{"compound": "B2 C6 Ca1", "space_group": "P6/mmm", "method": "r²SCAN", "volume per atom [Å³ per atom]": 11.4}
{"compound": "Fe2MnAl", "space_group": "I4/mmm", "method": "r²SCAN", "volume per atom [Å³ per atom]": 12.7}
{"compound": "Ag3 F1 S1", "space_group": "R3", "method": "r²SCAN", "volume per atom [Å³ per atom]": 18.3}
{"compound": "Ho2MgGe2", "space_group": "P4/mbm", "method": "r²SCAN", "volume per atom [Å³ per atom]": 21.8}
{"compound": "calcium niobium oxide (CaNb₄O₈)", "space_group": "Cm", "method": "r²SCAN", "volume per atom [Å³ per atom]": 12.3}
{"compound": "Al1 Cu1 Se4 Si1", "space_group": "I4̄", "method": "r2SCAN+rVV10", "volume per atom [Å³ per atom]": 22.8}
{"compound": "calcium manganese oxide (Ca₃MnO₄)", "space_group": "C2/m", "method": "r2SCAN+U", "volume per atom [Å³ per atom]": 13.0}
{"compound": "Li8NbO6", "space_group": "P-1", "method": "r²SCAN", "volume per atom [Å³ per atom]": 8.6}
{"compound": "nickel titanium tin oxide (Ni₁₆Ti₇SnO₃₂)", "space_group": "P4̄3m", "method": "HSE06", "volume per atom [Å³ per atom]": 10.4}
{"compound": "Ni₂TiO₄ (nickel orthotitanate)", "space_group": "Fd3̄m", "method": "HSE06", "volume per atom [Å³ per atom]": 10.3}
{"compound": "scandium vanadium oxide (Sc₃VO₆)", "space_group": "Ibca", "method": "r2SCAN+U", "volume per atom [Å³ per atom]": 11.5}
{"compound": "vanadium germanide (V₅Ge₃)", "space_group": "I4/mcm", "method": "r2SCAN+rVV10", "volume per atom [Å³ per atom]": 13.7, "expt.": "V5Ge3 (P63/mcm): volume = 14.23 Å³/atom (diffraction)"}
{"compound": "intermetallic Ta₂OsAl₃", "space_group": "P6₃/mmc", "method": "r²SCAN", "volume per atom [Å³ per atom]": 15.3}
{"compound": "As3 S1 Sc4", "space_group": "Cmmm", "method": "r²SCAN", "volume per atom [Å³ per atom]": 19.8}
{"compound": "FeCoSn2", "space_group": "P2/m", "method": "r²SCAN", "volume per atom [Å³ per atom]": 17.7}
{"compound": "intermetallic Ni₂Rh₁₃", "space_group": "P1̄", "method": "r²SCAN", "volume per atom [Å³ per atom]": 13.8}